Crystal & Space group & Functional & ΔE$_f$ [eV/atom] & observed \\
\hline
Cu$_2$BeGeTe$_4$ & #121 & r2SCAN+rVV10 & -0.2 & - \\
Ba$_3$NbAs$_3$O & #62 & HSE06 & -1.6 & - \\
Ti3ZnB4 & Pmmm & r2SCAN & -0.9 & - \\
Cs$_{12}$FeIr$_3$F$_{28}$ & #71 & HSE06 & -2.5 & - \\
NaRu$_2$GeN & #63 & r2SCAN & -0.1 & - \\
MgNi$_2$Sb & #225 & LDA & -0.3 & - \\
α-EuB$_2$O$_4$ & - & HSE06 & -2.8 & - \\
LiCuO & #139 & r2SCAN & -1.3 & formation enthalpy = -391.9 kJ/mol (powder, 298 K, oxide melt drop solution calorimetry) \\
ZnAlPS & #160 & r2SCANh & -0.9 & - \\
ScPt$_2$In$_2$ & #59 & r2SCAN & -0.9 & - \\
(NO2)8Sb7(AsF6)F42 & Immm & optB86b-vdW & -1.7 & - \\
Sn$_2$Sb$_2$Te$_4$S & #164 & HSE06+D3 & -0.2 & - \\
orthorhombic BiCrO$_3$ & - & HSE06 & -1.7 & - \\
stannite Cu$_2$CdGeS$_4$ & - & r2SCAN+rVV10 & -0.5 & - \\
Rb$_4$In$_2$S$_5$ & #5 & r2SCAN & -1.1 & - \\
Hf$_2$TiN$_2$ & #12 & r2SCAN & -1.6 & - \\
Hf2Pb & P63/mmc & r2SCAN & -0.1 & - \\
Ti$_5$Cu$_3$ & #123 & r2SCAN & -0.1 & - \\
Bi$_4$SnSi$_5$O$_{18}$ & #6 & r2SCANh & -2.3 & - \\
TiGeO$_3$ & #87 & HSE06 & -2.3 & - \\
Pm$_4$HgSe$_3$ & #139 & r2SCAN & -1.8 & - \\
Ag$_2$MgGeO$_4$ & #82 & r2SCAN & -1.5 & - \\
CaNi & #166 & r2SCAN+rVV10 & -0.1 & - \\
Mg4SiS6 & Cc & r2SCAN & -1.4 & - \\